Computed values

compound & space group & system & method & remark & result & observed \\
\hline
theta-aluminum(III) oxide & C2/m, No. 12 & +1.2% uniaxial strain along [100] & rigid-ion Morse (force field) & - & V/N 9.0 Å³/atom & unstrained Al2O3 (C2/m): volume = 9.37 Å³/atom (diffraction) \\
trigonal Al$_4$Co$_3$Cu & P3m1, No. 156 & - & HSE12 & - & N(E) within ~0.2 eV of E$_F$ 0.215 states/eV per atom; near-E$_F$ spin polarization 26.93 %; maximum site-projected spin moment 2.159 μB & - \\
monoclinic CaO$_4$Sr & C2, No. 5 & - & RS-DDH & - & computed direct gap E$_g$,dir 6.704 eV & - \\
rhombohedral MnNbO$_3$ & R$\bar{3}$c, No. 167 & - & PET-OMat-S (machine-learned potential) & - & G$_H$ 26.15 GPa; VRH-averaged elastic modulus E 74.68 GPa; C11 292.5 GPa; C12 153.9 GPa; C13 145.2 GPa; C33 168.2 GPa & - \\
Ca2RuO4 & I4/mmm & - & PBEsol & - & optical reflectivity at a wavelength of 589 nm 8.772 %; index of refraction at 589 nm 1.782; absorption index k at 589 nm 0.272; index of refraction at 193 nm 2.767; absorption index k at 193 nm 1.741 & - \\
Ba2Lu2O5 & C2/m & - & MACE-MPA-0 (machine-learned potential) & - & lowest Γ-point phonon frequency excluding acoustic modes (imaginary reported as negative) 74.58 1/cm & - \\
tetragonal CdMnSi & P4/nmm, No. 129 & - & PBEsol+DMFT & not the ground state & maximum dynamically screened moment of a d shell in the paramagnetic state 2.515 μB; maximum equal-time d-shell moment 2.959 μB & - \\
rhombohedral Mn$_2$MoNiO$_6$ & R3, No. 146 & at 4 GPa & r²SCAN & doubtful & magnetization M 0.80 μB/atom & - \\
VSn2PtS8 & P2/m & -2.4% uniaxial strain along [100] & vdW-DF-cx & - & magnetization M 0.08 μB/atom & - \\
VO & P4/nmm & - & PBEsol+U & - & N(E) within ~0.2 eV of E$_F$ 0.655 states/eV per atom; average Fermi velocity 3.900 10⁵ m/s & - \\
rhombohedral Ag$_2$CTa$_2$ & R$\bar{3}$m, No. 166 & - & r2SCAN+SOC & - & N(E) within ~0.2 eV of E$_F$ 0.469 states/eV per atom & - \\
rhombohedral Br$_6$Na$_2$Pd & R$\bar{3}$, No. 148 & - & PET-OMat-S+D3(BJ) (machine-learned potential) & - & G$_H$ 9.18 GPa; VRH-averaged elastic modulus E 23.81 GPa; C11 36.63 GPa; C12 15.69 GPa; C13 13.14 GPa; C33 23.83 GPa & - \\